{"formula": "InAl5N6", "sg": "P3m1", "xc": "LDA", "calculated band-gap energy [eV]": 1.46}
{"formula": "Zn2As3I", "sg": "C2/c", "case": "-1.5% uniaxial strain along [010]", "xc": "HSE06@PBE", "calculated band-gap energy [eV]": 1.64}
{"formula": "Mn₅FeSn₂", "sg": "Amm2, #38", "case": "15 GPa", "xc": "PBE", "total magnetic moment per atom [μ_B/atom]": 1.17}
{"formula": "rhombohedral WS₂", "case": "under biaxial strain of -1.5% in the (0001) plane", "xc": "GFN1-xTB (tight binding)", "hole effective mass (harmonic mean over directions) [m_e]": 0.664, "elastic strain energy [meV/atom]": 5.915, "average in-plane normal stress (+ tensile, − compressive) [GPa]": -3.833, "experiment": "WS2 (single layer, P63/mmc): hole mass 0.4 m_e (monolayer, film, 110 K, ARPES)"}
{"formula": "In₃GaAl₂N₆", "sg": "Cm, #8", "case": "under biaxial strain of +2.4% in the (001) plane", "xc": "PBEsol", "d_max from In to its first coordination shell [Å]": 2.208, "out-of-plane strain normal to (001) [%]": -2.046}
{"formula": "ordered Sn₀.₂Si₀.₈C", "sg": "I4̄m2, #119", "xc": "PBE", "atomic volume [Å^3/atom]": 11.5}
{"formula": "ordered Zr₀.₅Ti₀.₅N", "sg": "P4/mmm, #123", "xc": "r2SCAN", "density of states within about 0.2 eV of the Fermi energy [states/eV per atom]": 0.413, "mean magnitude of the group velocity on the Fermi surface [10⁵ m/s]": 7.396}
{"formula": "SrNbO₃", "sg": "I4/mcm, #140", "xc": "PBEsol", "E_f [eV/atom]": -2.95}